Crystal  Symmetry  Case  Functional  Remark  Result  expt.
In5P3As2  R3m  -  DFT (PBE)  -  unit cell dimension a 4.278 Å; unit cell dimension c 52.42 Å; crystal density 4.898 g/cm³; average distance from each atom to its closest neighbor 2.605 Å  -
Ag5InSn2  Pmm2  -  DFT (PBE)  -  d_max from In to its first coordination shell 3.282 Å  -
SnTe2  Fd-3m  +3% biaxial strain in the (001) plane, other dimensions held  AM05  doubtful: it includes the strain energy of another functional's geometry  energy difference ΔE with respect to the unstrained lattice -5.765 meV atom⁻¹  -
Al2GaP2As  Imm2  -  DFT (PBE)  doubtful: it includes the strain energy of another functional's geometry  enthalpy of formation -0.51 eV/atom  -
hafnium disulfide  #225  -  SevenNet-l3i5 (machine-learned potential)  -  enthalpy of formation -1.31 eV/atom  -
Ba2CaIrO6  Fm-3m  -  DFT (PBEsol)  -  mean atomic volume 14.4 Å3/atom  volume 14.63 Å³/atom (298 K, diffraction)
ordered GeS₀.₅Se₀.₅  #25  -  DFT (PBE)  doubtful: the gap is so narrow that the bands may be crossed or inverted  theoretical min. direct gap 0.042 eV  GeS0.5Se0.5 (alloy, Pnma): smallest direct gap 1.38 eV (polarised absorption and photoreflectance)
magnesium oxide  -  -  rSCAN  -  energy relative to wurtzite -112.9 meV atom⁻¹  -